HISS gives MgZr2In (Cmmm) a volume of 22 Å³/atom.

N12 predicts that AgPbSeF (P4/nmm, no. 129) ((001)-plane biaxial strain: -1.5%) has a volume of 20 Å³/atom.

PBEsol gives rutile SnO2 (P42/mnm) (+3% biaxial strain in the (100) plane) a volume of 12 Å³/atom. In the lab, unstrained SnO2 (P42/mnm) shows a volume of 11.92 Å³/atom (diffraction).

OFR2 gives YRh2B2C (Fmmm, no. 69) a volume of 12 Å³/atom.

PBEsol predicts that Li2CdSnSe4 (I-42m, no. 121) has a volume of 26 Å³/atom. Experimentally, Li2CdSnSe4 (Pna21) has a volume of 25.80 Å³/atom (293 K, diffraction).

optB88-vdW gives PtPdSe4 (P21/c) (+1.5% biaxial strain in the (001) plane) a volume of 23 Å³/atom.

HSE06 gives NbCu (P2/m, no. 10) a volume of 15 Å³/atom.

HSE06 predicts that Mg2Hg4TeSe5 (Cm, no. 8) has a volume of 29 Å³/atom.

LDA gives AlGeP (P3m1) a volume of 21 Å³/atom.

PBEsol gives Ca2SnSe2S (Imm2, no. 44) a volume of 25 Å³/atom.

HSE06+D3(BJ) predicts that CTe2 (Pa-3) (at 1.5 GPa) has a volume of 29 Å³/atom.

LDA gives Zn2SeCl2 (P-3m1) a volume of 19 Å³/atom.